1. zinc-blende BP (F-43m), (110) surface, 8.0 Å film: hybrid DFT (HSE06) calculated electronic band gap 1.40 eV; vs lab value: bulk BP (zinc blende, F-43m): band gap 2.0 eV
2. zinc-blende HfC (F-43m), (110) surface, 3.6 Å film: hybrid DFT (HSE06) calculated electronic band gap 1.29 eV
3. portlandite CaH₂O₂, nanosheet, 1 layer: HSE06@PBE calculated electronic band gap 5.34 eV
4. AlGaO₃ (No. 160): hybrid DFT (HSE06) calculated electronic band gap 3.60 eV; vs lab value: AlGaO3 (alloy, R-3c): band gap 6.45 eV (film, XPS energy-loss onset)
5. PbSn₂Si₂Ge₅ (No. 5): WC calculated electronic band gap 0.00 eV
6. zinc-blende HgSe (F-43m), (110) surface, 19.9 Å film: DFT (r2SCAN) calculated electronic band gap 0.16 eV; vs lab value: bulk HgSe (F-43m): band gap 0.0 eV (zero-gap material)
7. Ta₂ScLuO₈ (No. 8): rSCAN calculated electronic band gap 4.14 eV
8. lanthanum copper oxide (No. 69): DFT-PBE calculated electronic band gap 0.00 eV
9. ordered CdS₀.₅Se₀.₅ (No. 31), (1 0 0) surface plane, 4.2 Å film: HSE06@PBE calculated electronic band gap 2.84 eV
10. CoCuAl2 (P4/mmm), (110) surface, 10.2 Å film: DFT-PBEsol calculated electronic band gap 0.00 eV
11. BNbO₄ (No. 141): HSE06@PBE calculated electronic band gap 4.69 eV
12. SnTi₂HfO₈ (No. 44): RPBE calculated electronic band gap 1.62 eV
13. AlGa₂P₃ (No. 156), (112̄0) surface plane, 3.9 Å film: HSE06@PBE calculated electronic band gap 2.72 eV
14. ordered Al₀.₁₂₅In₀.₁₂₅Ga₀.₇₅As (No. 121): DFT (LDA) calculated electronic band gap 0.53 eV
15. Ga₄In₂As₃P₃ (No. 8): DFT (LDA) calculated electronic band gap 0.32 eV
16. orthorhombic InS (Pnnm): DFT (LDA) calculated electronic band gap 0.79 eV; vs lab value: band gap 1.9 eV (single crystal, 300 K, optical measurements)
17. Ga3PAs2 (Imm2), (100) surface, 5.9 Å film: HSE06@PBE calculated electronic band gap 0.84 eV
18. germanium oxide, (001)-oriented slab, about 7 Å thick, with Hf for the outermost Ge: HSE06@PBE calculated electronic band gap 3.02 eV
19. disilicon dinitride oxide, (110)-oriented slab, about 14 Å thick, with As for the outermost N: HSE06@PBE calculated electronic band gap 1.54 eV
20. t-zirconium oxide, (1 0 0) surface plane, 3.6 Å film: HSE06@PBE calculated electronic band gap 5.39 eV; vs lab value: bulk ZrO2 (tetragonal, P42/nmc): band gap 5.8 eV
21. Al₃Mg (No. 194): DFT-PBEsol calculated electronic band gap 0.00 eV
22. zinc metaphosphate (No. 15), (0 0 1) surface plane, 7.1 Å film: PBE0@PBE calculated electronic band gap 4.63 eV
23. GaScO₃ (No. 161): B3LYP calculated electronic band gap 5.99 eV
24. strontium diiodide (No. 62), (1 0 0) surface plane, 6.3 Å film: HSE06@PBE calculated electronic band gap 4.91 eV